{"formula": "Ge1 Ni1 Pd1 Si1", "sg": "P21, monoclinic", "case": "2/2 SL", "xc": "MACE-MPA-0 (machine-learned potential)", "GH [GPa]": 53.35, "polycrystalline Young's modulus (Hill) [GPa]": 141.5}
{"formula": "Ag2 Al1 Ga1 Te4", "sg": "P3m1, trigonal", "case": "2/2 SL", "xc": "GGA-PBEsol", "formation energy per atom [eV/atom]": -0.16}
{"formula": "ordered TaSi0.5Ge0.5", "sg": "Pmm2, orthorhombic", "xc": "MACE-MPA-0 (machine-learned potential)", "formation energy per atom [eV/atom]": -0.19}
{"formula": "C2 Sn1 Ta1", "sg": "P63mc, hexagonal", "xc": "GGA-PBE", "DOS within ~0.4 eV of EF [states/eV per atom]": 0.307}
{"formula": "Al1 In1 N4 Sc2", "sg": "I-4m2, tetragonal", "case": "1/1 SL", "xc": "GGA-PBEsol", "theoretical density [g cm⁻³]": 5.448, "avg. NN distance rNN [Å]": 2.130, "lattice constant a [Å]": 4.479, "c-axis length [Å]": 8.743, "average distance between In and its 6 nearest neighbours [Å]": 2.242, "average distance between Al and its 6 nearest neighbours [Å]": 2.179}
{"formula": "MgPtHgSi", "sg": "P63mc", "xc": "LAK", "remark": "doubtful: it includes the strain energy of another functional's geometry", "formation energy per atom [eV/atom]": -0.14}
{"formula": "SnGe3S2Te2", "sg": "Pm", "xc": "rev-vdW-DF2", "hole effective mass mh* harmonically averaged over directions [m_0]": 0.733}
{"formula": "TaNbS2Te2", "sg": "P3m1", "xc": "rVV10", "remark": "doubtful: the average over energy may be far from the value at the Fermi level itself, and can even change the other way", "DOS within ~0.4 eV of EF [states/eV per atom]": 0.743}
{"formula": "C2 Ge1 Si4 Sn1", "sg": "Pm, monoclinic", "case": "2/2 SL", "xc": "GGA-PBE", "cell volume per atom [Å^3/atom]": 17.0}
{"formula": "Hg4S3Se", "sg": "Amm2", "xc": "GGA-PBE", "remark": "doubtful", "c-axis length [Å]": 12.14}
{"formula": "Bi2 S1 Se2", "case": "isolated sheet, 180°-twisted bilayer, Se-on-Bi stacking", "xc": "PBE+D3(BJ)", "bilayer E_bind per unit area [J m-2]": 0.365}
{"formula": "ordered Mg0.5Zn0.5O", "sg": "P3m1, trigonal", "case": "1/1 SL", "xc": "GGA-PBE", "theoretical density [g cm⁻³]": 4.114, "avg. NN distance rNN [Å]": 1.996, "lattice constant a [Å]": 3.300, "c-axis length [Å]": 5.208, "average distance between Zn and its 4 nearest neighbours [Å]": 2.009, "average distance between Mg and its 4 nearest neighbours [Å]": 1.990}
{"formula": "InTe (indium monotelluride)", "case": "isolated sheet, 180°-twisted bilayer, Te-on-In stacking", "xc": "PBE+D3(BJ)", "computed direct gap Eg,dir [eV]": 1.120}
{"formula": "BiSbTe3", "case": "sheet, two layers, turned 180°, Te over a deeper Te", "xc": "PBE+D3(BJ)", "lattice constant a [Å]": 4.296, "avg. NN distance rNN [Å]": 3.055, "out-of-plane distance between the outermost atoms [Å]": 17.78, "interlayer separation d (center to center) [Å]": 10.28}
{"formula": "Lu1 O3 Y1", "sg": "P-3m1, trigonal", "case": "2/2 SL", "xc": "MACE-MPA-0 (machine-learned potential)", "cell volume per atom [Å^3/atom]": 13.3}
{"formula": "WSe2 (tungsten diselenide)", "case": "isolated sheet, untwisted bilayer, Se facing a hollow of the other layer", "xc": "r2SCAN meta-GGA", "remark": "doubtful", "EA [eV]": 3.64}
{"formula": "MgCu2-type ZrFe2", "xc": "LDA (VWN)", "net spin moment [μB per atom]": 0.91, "measured": "saturation moment per atom = 1.047 μB (4.2 K, saturation magnetization)"}
{"formula": "Ga1 In1 N3 Sc1", "sg": "Pc, monoclinic", "case": "2/2 SL", "xc": "GGA-PBEsol", "theoretical density [g cm⁻³]": 5.511, "avg. NN distance rNN [Å]": 2.014, "lattice constant a [Å]": 8.222, "lattice parameter b [Å]": 6.818, "c-axis length [Å]": 5.837, "angle between the a and c axes of the conventional cell [°]": 90.33}
{"formula": "Cd1 Hg1 Se2 Te2 Zn2", "sg": "Pm, monoclinic", "case": "1/1 SL", "xc": "Stillinger-Weber (force field)", "bulk modulus [GPa]": 54}
{"formula": "Ge1 S2 Se2 Sn1", "sg": "P3m1, trigonal", "case": "1/1 SL", "xc": "PET-MAD-S 1.6+D3(BJ) (machine-learned potential)", "elastic constant C44 [GPa]": 9.40, "isotropic Poisson ratio (VRH)": 0.285}
{"formula": "ordered KCl0.5Br0.5", "sg": "R-3m, rhombohedral", "xc": "DFT-LDA", "formation energy per atom [eV/atom]": -2.05}
{"formula": "Ba1 Ca1 Nb1 O6 Zr1", "sg": "Amm2, orthorhombic", "case": "2/2 SL", "xc": "GGA-PBEsol", "DOS within ~0.4 eV of EF [states/eV per atom]": 0.138}
{"formula": "Al2SeS", "case": "sheet, two layers, parallel, Se over a hollow", "xc": "HSE06 hybrid DFT", "remark": "doubtful", "ionisation energy [eV]": 6.39}
{"formula": "Bi1 S1 Sb1 Te2", "case": "isolated sheet", "xc": "PBE+D3", "ionisation energy [eV]": 5.15}
{"formula": "Mo1 S2 Se2 W1", "sg": "P-6m2, hexagonal", "case": "4/4 SL", "xc": "PET-OMat-S+D3(BJ) (machine-learned potential)", "elastic constant C44 [GPa]": 14.43, "isotropic Poisson ratio (VRH)": 0.240}
{"formula": "MoWB8", "sg": "Pmmm", "case": "1 + 1 superlattice", "xc": "GGA-PBE", "remark": "doubtful: it includes the strain energy of another functional's geometry", "formation energy per atom [eV/atom]": -0.15}
{"formula": "TaSnSe2S2", "sg": "P2/m", "case": "2 + 2 superlattice", "xc": "PBE+D3(BJ)", "average distance between Se and its 3 nearest neighbours [Å]": 2.679, "average distance between S and its 3 nearest neighbours [Å]": 2.560}
{"formula": "TiS2 (titanium disulfide)", "case": "isolated sheet", "xc": "vdW-DF2", "computed direct gap Eg,dir [eV]": 0.488}
{"formula": "C1 N1 Nb2", "sg": "R-3m, rhombohedral", "xc": "MACE-MPA-0 (machine-learned potential)", "cell volume per atom [Å^3/atom]": 11.2}
{"formula": "β-magnesium arsenide", "xc": "PET-MAD-S 1.6 (machine-learned potential)", "cell volume per atom [Å^3/atom]": 21.2, "measured": "Mg3As2 (Pn-3m): volume = 22.70 Å³/atom (diffraction)"}
{"formula": "Ti2Te2P", "case": "sheet, two layers, parallel, Te over P", "xc": "DFT-LDA", "WF [eV]": 5.19}
{"formula": "NbW3", "sg": "R-3m", "xc": "GGA-PBEsol", "cell volume per atom [Å^3/atom]": 16.0}